DFT results

- TiTaSi2, (11-20)-oriented slab, slab thickness ca. 7 Å, Miller indices {110} in the underlying cubic lattice, Al substitution at the outermost Si positions: DFT-PBEsol mean distance to the nearest neighbour 2.508 Å, height between the outermost atoms 6.767 Å, distance from a replaced site to the nearest atom of the rest of the film 2.606 Å
- W, substitutional Cd atom, 1-in-32 replacement: DFT-r2SCAN substitution energy 2.31 eV
- Cr6TiP4 (space group P-6m2), As dopant on a P site (6-fold site), 25% As-doped: DFT-PBEsol lattice constant a 7.112 Å, lattice constant c 3.089 Å, mean distance from the doped site to its 6 nearest neighbours 2.413 Å, change in volume per atom 3.179 %
- VFeCo4B8 (space group C2/m): DFT-PBEsol formation energy -0.46 eV/atom
- cubic VCsF3: LDA+U largest spin moment on one atom 2.732 μB
- Al3Au3La, (100)-oriented slab, thickness ≈ 9 Å, indices referred to the ordered cell: DFT-PBEsol density of states within about 0.2 eV of the Fermi level 0.466 states/eV per atom
- MgCr5Te6Se2 (space group R3m): SevenNet-0 (machine-learned potential) formation energy -0.38 eV/atom
- ordered BaSn0.75Ge2.25 (space group Cm): r²SCAN+SOC density of states within about 0.4 eV of the Fermi level 0.386 states/eV per atom
- WMoGe4, (110) film, about 9 Å thick, with Ti for the outermost Mo: HSE12 density of states within about 0.2 eV of the Fermi level 0.367 states/eV per atom
- OsCr3S4 (space group P-1): DFT-PBEsol bulk modulus 180 GPa
- gamma-TeO2 (space group P212121): DFT-r2SCAN volume 15.8 Å³/atom [measured: volume = 15.23 Å³/atom (diffraction)]
- ordered ZrS0.5Se1.5 (space group Pmn21): PET-MAD-S 1.6+D3(BJ) (machine-learned potential) formation energy -1.65 eV/atom